{"formula": "HfSn2GeSi2N8", "sg": "Cm", "xc": "optB88-vdW", "calculated smallest direct gap [eV]": 1.045}
{"formula": "Cs2IBr", "sg": "P4/mmm", "xc": "PBE", "bulk modulus [GPa]": 11}
{"formula": "VWS4", "sg": "P-6m2", "xc": "PBE+D3(BJ)", "net moment [μB/atom]": 0.1}
{"formula": "barium hafnium sulfide (BaHfS3)", "sg": "P3m1", "xc": "PBEsol", "lattice constant a [Å]": 4.433, "lattice constant c [Å]": 7.177, "density [g/cm³]": 5.602, "mean distance to the nearest neighbour [Å]": 2.642}
{"formula": "cubic perovskite LaScO3", "sg": "Pm-3m", "case": "on the lattice of ScInO3", "xc": "r²SCAN", "bulk modulus [GPa]": 191}
{"formula": "niobium disulphide (NbS2)", "case": "two-dimensional crystal, +3% biaxial strain in its plane", "xc": "PBE", "work function [eV]": 6.3}
{"formula": "Co2CuTe4", "sg": "Fd-3m", "xc": "PBEsol", "density of states within about 0.4 eV of the Fermi level [states/eV per atom]": 0.445}
{"formula": "nickel monosilicide (NiSi)", "sg": "Fm-3m", "xc": "r²SCAN", "density of states within about 0.2 eV of the Fermi level [states/eV per atom]": 0.536, "mean Fermi velocity [10⁵ m/s]": 8.787}
{"formula": "Ba2SbNbO6", "sg": "P4/mmm", "xc": "PBEsol", "remark": "doubtful", "density of states within about 0.2 eV of the Fermi level [states/eV per atom]": 0.136}
{"formula": "Zn3S2Se", "sg": "P3m1", "case": "at 1.5 GPa", "xc": "rSCAN", "hole mass (harmonic mean over directions) [m_e]": 0.369}
{"formula": "rock-salt AgBr", "sg": "Fm-3m", "experiment": "volume 24.07 Å³/atom (diffraction)", "xc": "r²SCAN", "volume [Å³/atom]": 24}
{"formula": "GaAlPSb", "sg": "Pmm2", "xc": "r2SCAN+D3(BJ)", "mean electron mass [m_e]": 0.17}
{"formula": "NiCoMn2", "sg": "Pmmm", "xc": "PBE", "lattice constant a [Å]": 2.509, "lattice constant b [Å]": 3.555, "lattice constant c [Å]": 5.024, "density [g/cm³]": 8.430, "mean distance to the nearest neighbour [Å]": 2.490, "shortest distance from Ni to its first shell of neighbours [Å]": 2.509}
{"formula": "ordered Ta0.5Nb0.5N", "sg": "P-6m2", "case": "+3% biaxial strain in the (11-20) plane, other dimensions held", "xc": "PBE", "lowest optical phonon at the zone centre (negative if imaginary) [cm⁻¹]": 117.6}
{"formula": "rock-salt TiC", "sg": "Fm-3m", "xc": "PBEsol", "remark": "without LO-TO splitting", "top optical phonon [cm-1]": 541}
{"formula": "ordered Hf0.75Zr0.25Se1.25Te0.75", "sg": "Pm", "case": "-3% biaxial strain in the (001) plane", "xc": "r2SCAN+rVV10", "volume [Å³/atom]": 26}
{"formula": "ordered In0.5Ga0.5P0.5Sb0.5", "sg": "P3m1", "case": "at 6 GPa", "xc": "PBEsol", "remark": "without LO-TO splitting", "top optical phonon [cm-1]": 366}
{"formula": "ordered Al0.5In0.5GaS3", "sg": "R3", "case": "+5.4% shear strain between [0001] and [1-100]", "xc": "PET-OMat-S (machine-learned potential)", "energy relative to the unstrained cell [meV/atom]": 2.315, "shear stress [GPa]": 0.678}
{"formula": "ordered ZnTe0.25S0.25Se0.5", "sg": "P3m1", "case": "-1% biaxial strain in the (0001) plane", "xc": "LDA", "energy relative to the unstrained cell [meV/atom]": 2.307, "mean in-plane stress, positive in tension [GPa]": -1.439}
{"formula": "GaScO3", "sg": "R3c", "case": "on the lattice of ScAlO3", "xc": "PBEsol", "bulk modulus [GPa]": 258}
{"formula": "tetragonal lead titanium oxide", "sg": "P4mm", "xc": "PBE", "remark": "doubtful: it relaxed to a cell whose proportions differ from the given one's by over 8%", "hole mass (harmonic mean over directions) [m_e]": 0.557}
{"formula": "silver difluoride (AgF2)", "sg": "P4_2/mnm", "xc": "PET-MAD-S 1.6 (machine-learned potential)", "remark": "doubtful: it includes the strain energy of another functional's geometry", "energy relative to the P21/c structure [meV/atom]": 18.93}
{"formula": "Fe2Si3", "sg": "P-4c2", "case": "+0.75% uniaxial strain along [100]", "xc": "PBEsol", "energy relative to the unstrained cell [meV/atom]": 0.306, "uniaxial stress, positive in tension [GPa]": 1.159}
{"formula": "PbSiGe2", "sg": "P-4m2", "xc": "PET-OMAD-S (machine-learned potential)", "volume [Å³/atom]": 26}
{"formula": "lutetium nickel borocarbide (LuNi2B2C)", "sg": "I4/mmm", "xc": "optB88-vdW", "volume [Å³/atom]": 11}
{"formula": "Hf3CN2", "sg": "C2/m", "case": "C2/m order with 44% unlike pairs", "xc": "r²SCAN", "volume [Å³/atom]": 12}
{"formula": "ZrSrC2I2", "sg": "Cm", "case": "+2.4% biaxial strain in the (001) plane", "xc": "PBE+D3(BJ)", "volume [Å³/atom]": 25}
{"formula": "InScO3", "sg": "P6_3/mmc", "case": "on the lattice of ScGaO3", "xc": "LDA", "mean electron mass [m_e]": 0.41}
{"formula": "Ni3Co3FeMn", "sg": "P-4m2", "case": "at 12 GPa", "xc": "SCAN", "net moment [μB/atom]": 1.6}
{"formula": "VBiS4", "sg": "P-6m2", "case": "spins ferromagnetic", "xc": "LDA", "net moment [μB/atom]": 0.0}
{"formula": "hawleyite (cadmium(II) sulfide)", "experiment": "volume 24.81 Å³/atom (diffraction)", "xc": "Stillinger-Weber (force field)", "volume [Å³/atom]": 25}
{"formula": "PdCo2NiSi8", "sg": "C2/m", "xc": "LDA", "density of states within about 0.4 eV of the Fermi level [states/eV per atom]": 0.209}